[HSE06] LiSbS2 [P21/m]: calculated band gap = 0.55 eV
[HSE06@PBE] Ga2AlP3(100) surface [Imm2], film 7.7 angstroms in thickness: calculated band gap = 2.01 eV
[PBE] lithium metaborate (LiBO2) [I-42d]: calculated band gap = 7.31 eV; vs measured: LiBO2 (P21/c): optical gap 7.56 eV (vacuum-UV transmission cutoff)
[HSE06] delafossite LaCuO2 [R-3m], (10-10) surface, 6.7 Å film: calculated band gap = 1.31 eV
[HSE06@PBE] SnSiO4(010) surface [Pc], film 10.7 angstroms in thickness: calculated band gap = 4.51 eV
[LDA] indium orthovanadate-III: calculated band gap = 3.03 eV
[HSE06] SnPb3SeS3 [Pm-3m]: calculated band gap = 0.28 eV
[HSE06@PBE] CdAlGaSe4 [I-4]: calculated band gap = 2.50 eV
[r2SCAN] Pd3Pt5Ge4Si4 [Cm]: calculated band gap = 0.00 eV
[HSE06@PBE] bismuth oxyselenide (Bi2O2Se) [I4/mmm]: calculated band gap = 1.05 eV
[HSE06@PBE] Ba2HfPbO6 [P4/mmm]: calculated band gap = 1.60 eV
[HSE06] zinc telluride (ZnTe): calculated band gap = 2.50 eV; vs measured: band gap 2.25 eV (sphalerite, at Γ)
[HSE06] alpha-GeSe [Pnma], sheet, 1 layer: calculated band gap = 1.60 eV; vs measured: GeSe (Pnma): band gap 1.26 eV (nanostructure, 4 layers, diffuse reflectance)
[HSE06@PBE] zincblende aluminium phosphide: calculated band gap = 2.35 eV; vs measured: band gap 2.52 eV
[PBE+D3(BJ)] In3Al3S2Se4 [Cm]: calculated band gap = 1.12 eV
[HSE06@PBE] GaF3 [Pm-3m]: calculated band gap = 6.23 eV; vs measured: GaF3 (rhombohedral, R-3c): band gap 9.6 eV
[HSE06@PBE] aluminium nitride (AlN): calculated band gap = 5.72 eV; vs measured: band gap 6.28 eV (hexagonal, 0 K)
[r²SCAN+D3(BJ)] LiHg3(0001) surface [P63/mmc], film 9.6 angstroms in thickness: calculated band gap = 0.00 eV; vs measured: bulk LiHg3 (DO_19, P63/mmc): band gap 0 eV (a metal, no gap)
[PBE] ZrSnN2Cl2, sheet: calculated band gap = 1.44 eV
[HSE06+D4] LiCuS [P42/mmc]: calculated band gap = 1.82 eV; vs measured: LiCuS (phase not stated): optical gap 2.5 eV (assuming forbidden direct transition, sputtered film, optical transmission and reflection)
[HSE06] BiSbTe3, sheet: calculated band gap = 1.17 eV
[PBE] Cu3Au-type ZrIr3(111) surface, film 9.2 angstroms in thickness: calculated band gap = 0.00 eV
[PBEsol] LaCo2Ge2(100) surface [I4/mmm], film 6.0 angstroms in thickness: calculated band gap = 0.00 eV
[LDA] Si2AsP, two-dimensional (2D) nanosheet: calculated band gap = 1.76 eV
[PBEsol] SnPb3Si4C5Ge3 [Pm]: calculated band gap = 0.00 eV
[PBE0@PBE] NaAlSSe(11-20) surface [R3m], film 16.2 angstroms in thickness: calculated band gap = 3.59 eV
[HSE06@PBE] claudetite I (diarsenic trioxide), two-dimensional (2D) nanosheet, layer count 1: calculated band gap = 5.43 eV; vs measured: bulk As2O3 (monoclinic, P21/c): band gap 4.0 eV
[PBE] MoW3Ge4Si4 [I4mm]: calculated band gap = 0.00 eV
[HSEsol] ScInN2, (110) slab, roughly 9 Å in thickness, a {100} face of the cubic parent, outermost scandium substituted with yttrium: calculated band gap = 0.65 eV
[PBE] trirutile-type magnesium ditantalate(001) surface, film 4.6 angstroms in thickness: calculated band gap = 1.66 eV; vs measured: MgTa2O6 (P42/mnm): optical gap 4.28 eV (at an unstated temperature, from the absorption edge in transmission, on a single crystal)
[LDA] indium gallium zinc oxide (InGaZnO4) [R3m], (11-20)-oriented surface, film 5.0 angstroms in thickness (remark: doubtful: the cells may differ in a second way, such as a distortion that only some of them made, so their differences needn't come from the stated change): calculated band gap = 1.15 eV; vs measured: bulk InGaZnO4 (R-3m): band gap 3.27 eV (powder, optical gap)
[HSE06@PBE] Ga4AsP3 [P-43m]: calculated band gap = 1.91 eV; vs measured: GaP0.75As0.25 (alloy, F-43m): band gap 2.12 eV (300 K, indirect, single-crystal epitaxial film, optical measurement)